Simulation summary

1. PbSi9 (I-4): DFT (PBEsol) mean electron effective mass 0.26 m_e
2. Ga3AlN4 (Pm), at 4 GPa: HSE06@PBE theoretical smallest direct gap 3.889 eV; vs observed: Ga3AlN4 (alloy, P63mc): band gap 3.95 eV (film, 106 nm, 300 K, spectroscopic ellipsometry)